Ag$_2$CdGeSeTe$_3$ (Ama2, #40) was studied in DFT (r2SCAN), where its lattice constant a equals 8.910 Å, its lattice constant b equals 8.776 Å, its lattice constant c equals 12.59 Å, its density equals 5.820 g/cm³, its mean distance to the nearest neighbour equals 2.603 Å and its mean distance from Se to its 4 nearest neighbours equals 2.622 Å.

Within DFT (r2SCAN), Sn at the Ga position in MnGaGe (P4/nmm, #129) (substitution level 1/8) is found to have a lattice constant a of 4.070 Å, a lattice constant c of 5.927 Å, a mean distance from the doped site to its 9 nearest neighbours of 2.828 Å and a change in volume per atom of 2.251 %.

Rb$_2$CoF$_6$ (Fm-3m, #225) was studied in DFT (r2SCAN), where its lattice constant a equals 8.485 Å, its density equals 3.739 g/cm³, its mean distance to the nearest neighbour equals 2.109 Å and its mean distance from Rb to its 12 nearest neighbours equals 3.012 Å. In the lab, Rb2CoF6 (Fm-3m) shows a = 8.46 Å (diffraction).

RaAg$_2$SnS$_4$ (I222, #23) was studied in hybrid DFT (HSE06), where its lattice constant a equals 6.825 Å, its lattice constant b equals 7.418 Å, its lattice constant c equals 8.421 Å, its density equals 5.365 g/cm³, its mean distance to the nearest neighbour equals 2.538 Å and its shortest distance between two atoms equals 2.401 Å.

N at the Ge position (next to 1 Ge, 1 Si and 2 Sn) in Si$_3$Ge$_2$Sn (Cm, #8) (substitution level 1/12) was studied in DFT (r2SCAN), where its lattice constant a equals 13.22 Å, its lattice constant b equals 3.968 Å, its lattice constant c equals 5.677 Å, its mean distance from the doped site to its 4 nearest neighbours equals 2.167 Å and its change in volume per atom equals -3.189 %.

Within DFT (r2SCAN), LaAgCuZn$_3$ (P-6m2, #187) is found to have a lattice constant a of 5.375 Å and a lattice constant c of 4.330 Å.

Within DFT (r2SCAN), In at the Cd position (site 2 of 4) in ordered CdS$_{0.75}$Te$_{0.25}$ (Pm, #6) (substitution level 1/16) is found to have a lattice constant a of 6.985 Å, a lattice constant b of 4.300 Å, a lattice constant c of 7.438 Å, a mean distance from the doped site to its 4 nearest neighbours of 2.599 Å and a change in volume per atom of 1.101 %.

K substituting for Rb in Rb2AuBi (Cmcm) (1 in 16) was studied in DFT (r2SCAN), where its lattice constant a equals 11.17 Å, its lattice constant b equals 7.992 Å, its lattice constant c equals 7.095 Å, its mean distance from the doped site to its 15 nearest neighbours equals 4.104 Å and its change in volume per atom equals -0.726 %.

Mg substituting for Sc (site 3 of 3) in Sc5InN6 (P2/m) (1 in 10) was studied in DFT (r2SCAN), where its lattice constant a equals 5.553 Å, its lattice constant b equals 3.210 Å, its lattice constant c equals 7.814 Å, its mean distance from the doped site to its 6 nearest neighbours equals 2.289 Å and its change in volume per atom equals -0.592 %.

Ag at the Mg position in MgSc$_2$SnO$_6$ (R3, #146) (substitution level 1/4) was studied in DFT (r2SCAN), where its lattice constant a equals 5.325 Å, its lattice constant c equals 14.31 Å, its mean distance from the doped site to its 6 nearest neighbours equals 2.279 Å and its change in volume per atom equals 1.940 %.

Within DFT (r2SCAN), Al substituting for Ge (site 2 of 9) in Ge9Si5 (Cm) (1 in 27) is found to have a lattice constant a of 6.841 Å, a lattice constant b of 3.949 Å, a lattice constant c of 22.66 Å, a mean distance from the doped site to its 4 nearest neighbours of 2.442 Å and a change in volume per atom of 0.197 %.

AlB$_5$P$_5$As (Pm, #6) was studied in DFT (r2SCAN), where its lattice constant a equals 5.837 Å, its lattice constant b equals 3.322 Å and its lattice constant c equals 8.262 Å.

Within DFT (r2SCAN), Cd at the Ti position in TiAl$_2$ (C2/m, #12) (substitution level 1/18) is found to have a lattice constant a of 12.08 Å, a lattice constant b of 3.930 Å, a lattice constant c of 4.001 Å, a mean distance from the doped site to its 12 nearest neighbours of 2.869 Å and a change in volume per atom of 0.761 %.

ordered CuBS$_{1.5}$Se$_{0.5}$ (C2, #5) was studied in DFT (r2SCAN), where its lattice constant a equals 10.44 Å, its lattice constant b equals 5.014 Å and its lattice constant c equals 5.117 Å.

Ga$_2$Al$_2$N$_3$P (Cmm2, #35) was studied in DFT (r2SCAN), where its lattice constant a equals 6.610 Å, its lattice constant b equals 6.704 Å, its lattice constant c equals 4.683 Å, its density equals 4.263 g/cm³, its mean distance to the nearest neighbour equals 1.994 Å and its mean distance from Ga to its 4 nearest neighbours equals 2.071 Å.

Pb$_3$Hf$_2$TiO$_9$ (P3m1, #156) was studied in DFT (r2SCAN), where its lattice constant a equals 5.747 Å and its lattice constant c equals 7.127 Å.

Within hybrid DFT (HSE06), Ag substituting for Y in Y3ScO6 (R-3) (1 in 12) is found to have a lattice constant a of 9.348 Å, a lattice constant c of 11.09 Å, a mean distance from the doped site to its 6 nearest neighbours of 2.285 Å and a change in volume per atom of -0.183 %.

Al at the Sn position in Hf$_5$SnSb$_2$ (C2/c, #15) (substitution level 1/4) was studied in DFT (r2SCAN), where its lattice constant a equals 12.37 Å, its lattice constant b equals 11.01 Å, its lattice constant c equals 5.621 Å, its mean distance from the doped site to its 10 nearest neighbours equals 2.867 Å and its change in volume per atom equals -0.984 %.

Within DFT (r2SCAN), Sc$_3$S$_2$ (R-3c, #167) is found to have a lattice constant a of 6.231 Å, a lattice constant c of 17.77 Å, a density of 3.319 g/cm³, a mean distance to the nearest neighbour of 2.510 Å and a shortest distance between two atoms of 2.510 Å.

CaScTaIr2 (I-4m2) was studied in DFT (r2SCAN), where its lattice constant a equals 4.368 Å, its lattice constant c equals 10.96 Å, its density equals 10.33 g/cm³, its mean distance to the nearest neighbour equals 2.753 Å and its shortest distance between two atoms equals 2.588 Å.

Within DFT (r2SCAN), Y$_5$Ge$_3$ (P6$_3$/mcm, #193) is found to have a lattice constant a of 8.496 Å and a lattice constant c of 6.442 Å. Experimentally, it has a = 8.49, c = 6.36 Å (D8_8).

Within DFT (r2SCAN), Fe$_6$Ga$_2$N (P4/mmm, #123) is found to have a lattice constant a of 3.760 Å and a lattice constant c of 7.433 Å.

Within DFT (r2SCAN), Sb at the Ge position in Hf$_3$Ge$_2$ (P4/mbm, #127) (substitution level 1/12) is found to have a lattice constant a of 7.151 Å, a lattice constant c of 3.717 Å, a mean distance from the doped site to its 9 nearest neighbours of 2.865 Å and a change in volume per atom of 1.380 %.

Within DFT (r2SCAN), As at the Si position in SrIrSi (P2$_1$3, #198) (substitution level 1/8) is found to have a lattice constant a of 6.487 Å, a mean distance from the doped site to its 3 nearest neighbours of 2.412 Å and a change in volume per atom of 0.303 %.